DFT results

TiNiGe [Pnma]
functional: PBEsol
remark: without LO-TO splitting
top optical phonon: 318 cm-1

Cd$_2$Zn$_2$Se$_3$Te [Pm]
functional: Stillinger-Weber (force field)
volume: 26.6 Å³/atom

Zn4Se3Te [I-42m]
functional: LDA
hole mass (harmonic mean over directions): 0.189 m_e

uzonite (As$_4$S$_5$), 2 GPa
functional: r2SCAN+D3(BJ)
longest distance from As to its first shell of neighbours: 2.517 Å
change in volume: -9.353 %

Li$_2$Ge$_4$Sb$_5$As [Cm]
functional: optB88-vdW
density of states within about 0.4 eV of the Fermi level: 0.160 states/eV per atom

HfPd [P4/nmm]
functional: MS-B86bl
density of states within about 0.2 eV of the Fermi level: 0.863 states/eV per atom

NaInSeTe [R3m]
functional: SG4
volume: 34.9 Å³/atom

ZnPt2In [Pmm2], +1% biaxial strain in the (010) plane
functional: HSE12
density of states within about 0.2 eV of the Fermi level: 0.214 states/eV per atom
mean Fermi velocity: 13.26 10⁵ m/s
energy relative to the unstrained cell: 2.675 meV/atom
mean in-plane stress, positive in tension: 2.668 GPa

Ag$_3$Cu$_2$In [P$\bar{6}$m2]
functional: r2SCAN+SOC
volume: 16.4 Å³/atom

Fr₂O₄PdPt [No. 38]
functional: r2SCAN
energy of formation: -0.96 eV/atom

Sc$_2$CF$_2$ [R$\bar{3}$m], +0.75% (0001) biaxial strain
functional: PET-MAD-S 1.6+D3(BJ) (machine-learned potential)
lowest optical phonon at the zone centre (negative if imaginary): 173.3 cm⁻¹

CsCuC$_2$ [P4/mmm], in the unit cell of RbCuC$_2$
functional: HISS+SOC
lowest optical phonon at the zone centre (negative if imaginary): 18.12 cm⁻¹

Mg$_6$CdO$_7$ [Immm], in the unit cell of Mg$_6$ZnO$_7$
functional: HSE06
calculated band gap: 4.47 eV

Zr$_4$Ta$_4$Se$_3$S [I4mm]
functional: rVV10
lowest optical phonon at the zone centre (negative if imaginary): 64.31 cm⁻¹

CuSn$_2$GaO$_4$ [C2/m], +3% [001] uniaxial strain, lateral dimensions fixed
functional: optB88-vdW
calculated smallest direct gap: 1.428 eV

ordered KSe$_{0.5}$S$_{0.5}$ [P6$_3$mc]
functional: MACE-MPA-0 (machine-learned potential)
volume: 33.9 Å³/atom

Au$_2$Cu$_3$ [I4/mmm], 3 GPa
functional: AM05
density of states within about 0.2 eV of the Fermi level: 0.294 states/eV per atom

V$_5$Pd [Cmmm], -2.25% [001] uniaxial strain
functional: r2SCAN+rVV10
density of states within about 0.2 eV of the Fermi level: 0.826 states/eV per atom
energy relative to the unstrained cell: 4.778 meV/atom
uniaxial stress, positive in tension: -5.169 GPa

B$_3$As$_2$Sb [P$\bar{4}$m2]
functional: HSE06
volume: 15.0 Å³/atom

TiV$_5$Al$_2$C$_4$ [P3m1]
functional: r2SCAN+rVV10
energy of formation: -0.69 eV/atom

Sr2SnI6 [C2/m], +1.5% biaxial strain in the (001) plane
functional: r2SCAN+D3(BJ)
lattice constant a: 19.75 Å
lattice constant b: 4.749 Å
lattice constant c: 8.790 Å
density: 4.301 g/cm³
mean distance to the nearest neighbour: 3.241 Å
shortest distance from I to its first shell of neighbours: 3.198 Å

PdSnIn$_2$ [Cmmm]
functional: HSE06
volume: 24.8 Å³/atom

NbWMo$_4$ [P3m1]
functional: PET-MAD-S 1.6 (machine-learned potential)
remark: without LO-TO splitting
top optical phonon: 215 cm-1

3R-MoSe2 [R3m], -1.6% uniaxial strain along [0001]
functional: r2SCAN+D3(BJ)
lattice constant a: 3.309 Å
lattice constant c: 19.14 Å
density: 6.968 g/cm³
mean distance to the nearest neighbour: 2.525 Å
shortest distance from Se to its first shell of neighbours: 2.525 Å
longest distance from Se to its first shell of neighbours: 2.526 Å
measured: unstrained MoSe2 (3-layer polytype, R3m): a = 3.292, c = 19.392 Å (powder); unstrained MoSe2 (P63/mmc): density 6.9 g/cm³